DFT results

formula & space group & expt. & method & theoretical band gap E$_{g}$ [eV] \\
\hline
AgIr3O8 & P2 & - & r²SCAN & 0.00 \\
BeSnSb2 & I-42d & - & HSE06 & 0.56 \\
Pb$_{3}$AsF$_{3}$ & P3m1 & - & HSE06 & 0.86 \\
dmitryivanovite (CaAl$_{2}$O$_{4}$) & - & - & r²SCAN & 5.25 \\
HfW2O8 & C2/c & - & HSE06 & 4.79 \\
KrF2 & I4/mmm & - & PBE0 & 6.40 \\
LuBO$_{3}$ & Imma & - & PBE0 & 5.14 \\
NH$_{4}$Al$_{6}$(C$_{3}$H$_{6}$ON$_{5}$)F$_{20}$·H$_{2}$O & P1 & - & r²SCAN+rVV10 & 4.75 \\
NaCd$_{2}$AlTe$_{4}$ & Pmn2$_{1}$ & - & an optimally tuned hybrid with spin-orbit coupling & 2.54 \\
Ti$_{2}$Mo$_{3}$CrC$_{6}$ & P3m1 & - & r²SCAN & 0.00 \\
Hg$_{2}$WO$_{4}$ & C2/c & - & DD-r²SCANH with spin-orbit coupling & 3.46 \\
LiBiS2 & R-3m & - & HSE06 & 2.02 \\
Pd$_{6}$ThO$_{8}$ & Fm$\bar{3}$m & - & HSE06 & 2.63 \\
NaZnP & P4/nmm & - & DD-r²SCANH with spin-orbit coupling & 1.90 \\
Rb$_{12}$Th$_{6}$Se$_{19}$ & Cm & - & HSE06 & 2.97 \\
hexagonal GeSb4Te7 & P-3m1 & GeSb4Te7 (amorphous): optical gap = 0.5 eV (film, optical transmission) & HSE06 & 0.50 \\
Ru$_{2}$ZrSn & Fm$\bar{3}$m & - & r²SCAN & 0.00 \\
Ba4Zr3TiO12 & I4mm & - & HSE06 & 4.19 \\
CaBi$_{2}$O$_{4}$ & C2/c & - & r²SCANh & 3.72 \\
BeB$_{2}$O$_{4}$ & R$\bar{3}$ & - & B3LYP & 9.89 \\
Au4Cd3Zn & P-3m1 & - & r²SCAN & 0.00 \\
kamiokite (Fe$_{2}$Mo$_{3}$O$_{8}$) & - & band gap = 1.0 eV (polar hexagonal A2Mo3O8 (kamiokite type), single crystal, optical transmittance) & r²SCAN & 0.00 \\
Na$_{4}$Zn$_{3}$V$_{3}$O$_{12}$Cl & R3c & - & DD-r²SCANH with spin-orbit coupling & 6.76 \\
Al$_{2}$WN$_{4}$ & I$\bar{4}$2d & - & HSE06 & 3.37 \\
AgZn$_{2}$AlSe$_{4}$ & I$\bar{4}$ & - & HSE06+D3 & 2.22 \\
LaO(O$_{2}$) & C2/m & - & HSE06 & 1.47 \\
Si$_{4}$TeO$_{11}$ & R$\bar{3}$c & - & HSE06 & 5.25 \\
Ni2In-type Cs$_{2}$Pt & P6$_{3}$/mmc & - & G0W0 with spin-orbit coupling & 1.23 \\
CsCdBr3 & P63/mmc & optical gap = 4.1 eV (experimental value quoted from earlier work) & r²SCAN+rVV10 & 3.53 \\
FeSb$_{2}$ & Pnnm & band gap = 0.03 eV (marcasite, orthorhombic Pnnm, single crystal, four-probe resistivity) & PBEsol & 0.00 \\
Pb$_{2}$Se$_{5}$ & P2$_{1}$2$_{1}$2 & - & r²SCAN+rVV10 & 1.22 \\
Rb$_{2}$Sn$_{2}$O$_{3}$ & I2$_{1}$3 & - & evGW0 & 2.97 \\